DFT results

Calculations on antiperovskite Co<sub>3</sub>SnC with DFT-r2SCAN yield a volume of 11.2 Å³/atom.

With r²SCANh, we obtain for the silver bismuth oxide AgBi<sub>3</sub>O<sub>6</sub> (space group P2/m, No. 10) a volume of 15.2 Å³/atom.

As measured, BaNb2O6 (P21/c) has a volume of 13.86 Å³/atom (diffraction). Calculations on the barium niobium oxide BaNb<sub>2</sub>O<sub>6</sub> (space group Pmma, No. 51) with DFT-HSE06 yield a volume of 14.0 Å³/atom.

In the lab, LuVO4 (I41/amd) shows a volume of 12.80 Å³/atom (298 K, diffraction). Calculations on scheelite-type LuVO<sub>4</sub> (space group I4<sub>1</sub>/a, No. 88) with DFT-r2SCAN yield a volume of 11.3 Å³/atom.

With r²SCAN+rVV10, we obtain for CuGa<sub>5</sub>Se<sub>4</sub>S<sub>4</sub> (space group P-42m, No. 111) a volume of 21.9 Å³/atom.

Calculations on the copper beryllium gallium selenide CuBe<sub>2</sub>GaSe<sub>4</sub> (space group I-42m, No. 121) with r²SCAN+rVV10 yield a volume of 19.2 Å³/atom.

With DFT-r2SCAN, we obtain for the neodymium aluminum germanide Nd<sub>3</sub>AlGe<sub>3</sub> (space group Cmcm, No. 63) a volume of 23.7 Å³/atom.

With r²SCAN+rVV10, we obtain for SnSi2S6 (space group C2/c) a volume of 23.2 Å³/atom.